When WSSe (alloy, P63/mmc) is measured, the optical gap is 1.77 eV (1 layer, micro-photoluminescence peak).
Q: What does LDA give for WSSe (space group R3m, No. 160) (at p = 4 GPa)?
A: The calculated direct gap Eg,dir is 1.980 eV.

Q: What does HSE06 give for GaAl2As2Sb (space group I-4m2, No. 119) (+2.25% strain along [100], no Poisson relaxation)?
A: The calculated direct gap Eg,dir is 1.485 eV.

Q: What does SCAN0 give for YSc2InN4 (space group Pmm2, No. 25) (+2% (010) biaxial strain, out-of-plane dimension fixed)?
A: The calculated direct gap Eg,dir is 2.775 eV.

Task: estimate the r2SCANh result for Li4BaBi2 (space group R-3m, No. 166).
Answer: calculated direct gap Eg,dir 1.617 eV

Task: estimate the GGA-PBEsol result for rocksalt calcium monotelluride (space group Fm-3m, No. 225) (-2.4% (001) biaxial strain).
Answer: calculated direct gap Eg,dir 2.336 eV

Q: What does TPSSh give for TlGaSSe (space group P63mc, No. 186) (+2.4% (0001) biaxial strain) (remark: doubtful)?
A: The calculated direct gap Eg,dir is 0.317 eV.

Task: estimate the HSE06 result for CdO2 (space group Pa-3) (on the lattice of ZnO2).
Answer: calculated direct gap Eg,dir 3.994 eV

Task: estimate the PBE0 result for AlInWO6 (space group P312, No. 149) (+2% (10-10) biaxial strain, out-of-plane dimension fixed).
Answer: calculated direct gap Eg,dir 4.500 eV

Task: estimate the HISS+SOC result for GaAl2BP4 (space group P3m1, No. 156).
Answer: calculated direct gap Eg,dir 1.933 eV

Task: estimate the HSE06 result for Rb2Ag2SeTe (space group P-6m2, No. 187) (-3% (10-10) biaxial strain, out-of-plane dimension fixed).
Answer: calculated direct gap Eg,dir 0.684 eV, elastic strain energy 11.60 meV/atom and mean in-plane stress σ∥ (positive = tensile) -2.025 GPa

Q: What does HSE06+D3 give for Sr2TeBr2 (space group R-3m, No. 166) (+1.5% strain applied along the [0001] axis)?
A: The calculated direct gap Eg,dir is 4.003 eV, the elastic strain energy is 0.203 meV/atom and the uniaxial stress (+ tensile, − compressive) is 0.179 GPa.

Task: estimate the HSE06 result for AgGaSiSe4 (space group I-4, No. 82) (cell parameters taken from AgInSiSe4).
Answer: calculated direct gap Eg,dir 2.659 eV

Experimentally, unstrained AgAlSe2 (chalcopyrite, I-42d) has a band gap of 2.55 eV.
Q: What does RS-DDH give for AgAlSe2 (space group P-4m2) (+0.75% biaxial strain in the (001) plane)?
A: The calculated direct gap Eg,dir is 1.742 eV.

Q: What does r2SCAN0 give for MgZnSSe (space group P-4m2, No. 115) (+3% (001) biaxial strain, out-of-plane dimension fixed)?
A: The calculated direct gap Eg,dir is 3.971 eV.

Task: estimate the LDA result for Na2TeO4 (sodium tellurate(VI)) (space group I4/mmm, No. 139).
Answer: calculated direct gap Eg,dir 1.976 eV

When AgInS2 (I-42d) is measured, the band gap is 1.9 eV (chalcopyrite, direct, at unspecified low temperature, electroreflectance).
Task: estimate the r²SCAN result for chalcopyrite silver indium disulfide (space group I-42d, No. 122).
Answer: calculated direct gap Eg,dir 0.810 eV

Task: estimate the r2SCAN+D3(BJ)-ATM result for Ba2Ga2O5 (space group C2/m, No. 12).
Answer: calculated direct gap Eg,dir 3.580 eV

As measured, unstrained GeBi4Te7 (layered, alternating Bi2Te3 quintuple and GeBi2Te4 septuple layers, PbBi4Te7 type, P-3m1) has a band gap of 0.17 eV (single crystal, 23 K, ARPES).
Task: estimate the MS-PBEl result for GeBi4Te7 (space group P-3m1, No. 164) (-1.6% strain applied along the [11-20] axis).
Answer: calculated direct gap Eg,dir 0.582 eV

Q: What does r²SCAN give for B4P3Sb (space group Amm2, No. 38) (-0.75% strain applied along the [100] axis)?
A: The calculated direct gap Eg,dir is 0.664 eV.

Q: What does HSE06 give for CsMgBeBr5 (space group P1, No. 1) (cell parameters taken from CsMgBeCl5)?
A: The calculated direct gap Eg,dir is 5.660 eV.

Q: What does HSE06 give for AgCuIn2Te4 (space group I-42m, No. 121) (+1% (001) biaxial strain)?
A: The calculated direct gap Eg,dir is 0.675 eV, the elastic strain energy is 1.034 meV/atom and the mean in-plane stress σ∥ (positive = tensile) is 0.508 GPa.

Q: What does RS-DDH give for Ba2LaAgF8 (space group I4/mmm)?
A: The calculated direct gap Eg,dir is 7.897 eV.

Task: estimate the HSE06 result for SiGe5 (space group P-4m2, No. 115).
Answer: calculated direct gap Eg,dir 0.911 eV

In experiments on unstrained GaN (2H, P63mc), the band gap is 3.4 eV.
Task: estimate the HSE06 result for GaN (gallium mononitride) (space group R3m, No. 160) (+0.8% (0001) biaxial strain).
Answer: calculated direct gap Eg,dir 2.954 eV